DFT (r2SCAN) gives orthorhombic LaSbS₃ in No. 62 a volume per atom of 25 Å^3/atom.
r²SCAN, averaged at 300 K predicts that trigonal calcium manganese antimonide (CaMn₂Sb₂) in No. 164 has an average effective mass of holes of 0.42 m_e.
DFT (r2SCAN) gives orthorhombic CsKAsP₂ in No. 69 an electron effective mass for density of states calculations of 1.658 m_e, a smallest principal value of the conduction-band effective mass tensor of 0.36 m_e, an electron effective mass in the heaviest direction of 6.85 m_e, an interband spacing to the next-higher band at the electron band edge of 0.78 eV, a DOS effective mass m_d* for holes of 0.743 m_e and a hole effective mass in the lightest direction of 0.505 m_e.
an independent-particle absorption spectrum (r²SCAN+rVV10, shifted to HSE06's gap) gives K2Sn3S6 in C2/m an optical anisotropy Δn (589 nm) of 0.803 and a computed offset of the absorption edge above E_g of 0.26 eV.
r²SCAN+rVV10 gives trigonal bismuth tin telluride (Bi₂Sn₂Te₅) in No. 164 a ΔH_f of -0.3 eV atom⁻¹.
DFT (r2SCAN) predicts that La2NiAuSn2 in P3m1 has a ΔH_f of -0.8 eV atom⁻¹.
Boltzmann equation in r²SCAN predicts that monoclinic PbBeB₂O₅ in No. 14 (temperature: 300) has a mean κ_lat at T = 300 K obtained by solving the phonon Boltzmann equation with r2SCAN force constants of 2.80 W m-1 K-1, a lattice thermal conductivity along the least conductive direction at 300 K (r2SCAN) of 1.97 W m-1 K-1, a lattice thermal conductivity anisotropy κ_max/κ_min at 300 K (r2SCAN) of 1.9, a mean relative phonon linewidth at 300 K (r2SCAN) of 2.1 % and a ratio of coherence conductivity κ_c to total lattice thermal conductivity κ_L at 300 K (BTE with the r2SCAN functional) of 14 %.
DFT (r2SCAN) predicts that orthorhombic cesium rubidium cobalt hydride (CsRbCoH₅) in No. 40 has a volumetric mass density of 3.39 g/cm3 and a cohesive energy per atom of 2.42 eV atom⁻¹.
hybrid DFT (HSE06) predicts that RbBiO2 in C2/c has a volume per atom of 22 Å^3/atom.
DFT (r2SCAN) predicts that cubic vanadium osmium silicide (V₂OsSi) in No. 216 has a largest site-resolved magnetic moment of 1.77 μ_B, a magnetization of 0.43 T, a magnitude of the spin polarization at the Fermi level of 71 % and a min(E_non-FM) − E_FM of 21 meV per magnetic atom.
r²SCAN+rVV10 gives monoclinic lithium tin oxide (Li₂SnO₂) in No. 11 (remark: without LO-TO splitting) a highest optical phonon frequency at Γ of 799 cm^-1.
r²SCAN, of the electrons alone, at long wavelengths gives monoclinic aluminum tungsten oxide (AlWO₄) in No. 12 a refractive index of 2.298 and a double refraction of 0.577.
r²SCAN+rVV10 gives orthorhombic ordered PbI₀.₅BrCl₀.₅ in No. 26 a volumetric mass density of 6.64 g/cm3 and a cohesive energy per atom of 3.06 eV atom⁻¹.
DFT (r2SCAN) predicts that CaAl in Cmcm has an integrated solar absorptance A_sol of an optically flat surface of 38 %, a −Re(ε)/Im(ε) at a wavelength of 633 nm of 0.57, a R(633 nm) of 63 %, a luminous transmittance in daylight (10 nm film) of 34 %, a reflectivity difference ΔR between polarisations at λ = 633 nm of 2 points and a second-largest principal plasma energy ħω_p as a fraction of the largest of 0.48.
r²SCAN+rVV10 gives rhombohedral RbBr₃ (rubidium tribromide) in No. 166 (remark: without LO-TO splitting) a highest optical phonon frequency at Γ of 174 cm^-1.
DFT (r2SCAN) predicts that Li2RuO3 in C2/m has a −Re(ε)/Im(ε) at a wavelength of 633 nm of 0.00, a R(633 nm) of 10 %, a luminous transmittance in daylight (10 nm film) of 94 %, a reflectivity difference ΔR between polarisations at λ = 633 nm of 15 points, an avg. imaginary dielectric constant from band-to-band transitions (800–2500 nm) of 9.3 and a volume-normalized absorption cross-section of a small spherical particle in water, averaged over λ = 700–1350 nm of 12.5 μm² per μm³.
Boltzmann equation in PET-MAD, on a structure that the potential relaxed and DFT didn't gives tetragonal SrTh₂N₂F₄ in No. 139 (temperature: 300) an orientationally averaged κ_ph at T = 300 K from the BTE with MLIP force constants of 4.63 W m-1 K-1, a largest principal value of the lattice thermal conductivity tensor at 300 K (machine learning interatomic potential, phonon BTE) of 5.97 W m-1 K-1, a lattice thermal conductivity along the least conductive direction at 300 K (BTE, machine-learned potential) of 1.93 W m-1 K-1, a ratio of maximum to minimum directional lattice thermal conductivity at 300 K from the Boltzmann transport equation with a machine learning interatomic potential of 3.09, a Tr(κ_L)/3 of the isotope-pure crystal at 300 K from the phonon Boltzmann equation with an ML interatomic potential of 4.63 W m-1 K-1 and a mean relative phonon linewidth at 300 K (BTE, machine-learning potential) of 3.9 %.
a learned potential, on a structure that the potential relaxed and DFT didn't gives tetragonal ordered Ga₀.₅Al₀.₅Te in No. 108 a V_MLIP (MLIP-relaxed geometry, not DFT-relaxed) of 27.57 Å^3/atom, an E_f (MLIP energy and geometry, not DFT-relaxed) of -0.423 eV atom⁻¹ and an energy relative to competing phases from a machine-learning potential, on a geometry optimized with the potential but not with DFT of 51 meV/atom.
hybrid DFT (HSE06) gives rhombohedral magnesium gallium chloride (MgGaCl₃) in No. 148 a computed smallest valence-to-conduction band separation at the same k-point of 4.51 eV.
r²SCAN+rVV10 with independent particles and HSE06's gap, where absorption reaches 1 per μm gives LaOBr3 in Cmc21 (remark: 0.70 eV above the gap) a photon energy at α = 1 × 10⁴ cm⁻¹ of 3.31 eV.
DFT (r2SCAN) predicts that δ-tantalum oxynitride has a hydrostatic charge constant (d_h) of 6.4 pC/N, a minimum principal piezoelectric strain coefficient for a field along the polar axis of 2.1 pC/N, a maximum shear piezoelectric coefficient of 33.1 pC/N and a highest piezoelectric coupling k² for thickness-shear vibration of 15.2 %.
DFT-PBEsol predicts that rhombohedral calcium scandium tantalum oxide (Ca₂ScTaO₆) in No. 146 has a ΔH_f of -3.3 eV atom⁻¹.
r²SCAN+rVV10 predicts that NaSrNi2N2 in Pmmm has a ΔH_f of -0.4 eV atom⁻¹.
r²SCAN+rVV10 gives Na5PS4Cl2 in Amm2 (remark: without LO-TO splitting) a highest optical phonon frequency at Γ of 545 cm^-1.
DFT (r2SCAN) gives Cr3Si-type Nb₃Sb (no spin) a ΔH_f of -0.4 eV atom⁻¹.
r²SCAN+rVV10 predicts that Zn(IO3)(OH) in Cc has a volume per atom of 14 Å^3/atom.
DFT (r2SCAN) predicts that tetragonal CuBe₂BS₄ in No. 82 has a volumetric mass density of 3.20 g/cm3, a formation energy ΔE_cp relative to the most competing phases of 39 meV/atom and a cohesive energy per atom of 4.48 eV atom⁻¹.
DFT (r2SCAN) predicts that trigonal potassium platinum carbide (K₃PtC₂) in No. 162 has a ΔH_f of -0.1 eV atom⁻¹.
DFT (r2SCAN) gives hexagonal LiZn₃ intermetallic in No. 194 a net magnetization of 0.0 Bohr magnetons per atom.
r²SCAN+rVV10, averaged at 300 K predicts that SrSc2Te4 in P2/m has an average effective mass of holes of 0.33 m_e.
DFT (LDA) predicts that rhombohedral Ti₃Mo₃Ir₂ intermetallic in No. 155 has a ΔH_f of -0.5 eV atom⁻¹.
DFT (r2SCAN) gives chalcopyrite silver aluminum selenide in No. 122 a volume per atom of 25 Å^3/atom. Experiment gives AgAlSe2 (I-42d) a volume of 23.83 Å³/atom (diffraction).